First-principles data

| Formula | Symmetry | System | Theory | Volume [Å³/atom] | lab value |
|---|---|---|---|---|---|
| ordered In0.5Ga0.5Sn | P4/mmm | - | optPBE-vdW | 26.5 | - |
| V3Mo5 | P4/mmm | at 4 GPa | PBEsol | 14.1 | - |
| Al4TeSeS2Br4 | P1 | - | optB88-vdW | 28.9 | - |
| ordered In0.8Ga0.2As0.2Sb0.8 | Imm2 | (001)-plane biaxial strain: -2.4% | optPBE-vdW | 33.4 | - |
| ordered In0.5Ga0.125Al0.375P | P-4m2 | - | r2SCAN | 22.9 | - |
| WTaGeSi3 | P4mm | (100)-plane biaxial strain: +0.8% | PET-MAD-S 1.6 (machine-learned potential) | 14.4 | - |
| SC16 gallium(III) arsenide | - | (111)-plane biaxial strain: +1.5% | bond-order (force field) | 20.9 | unstrained GaAs (F-43m): volume = 22.59 Å³/atom (diffraction) |
| SnBePAs | I212121 | - | PET-OMAD-S (machine-learned potential) | 20.7 | - |
| TiGa2O5 | Cmcm | - | PBEsol | 11.1 | - |
| palladium monogermanide | P213 | under an applied pressure of 10 GPa | HSE12s | 14.6 | PdGe (Pnma) at ambient pressure: volume = 15.75 Å³/atom (diffraction) |
| cobalt distannide | I4/mcm | - | MACE-MPA-0 (machine-learned potential) | 18.6 | volume = 18.42 Å³/atom (diffraction) |
| SnNi2Sb | P-6m2 | - | r2SCAN | 17.0 | - |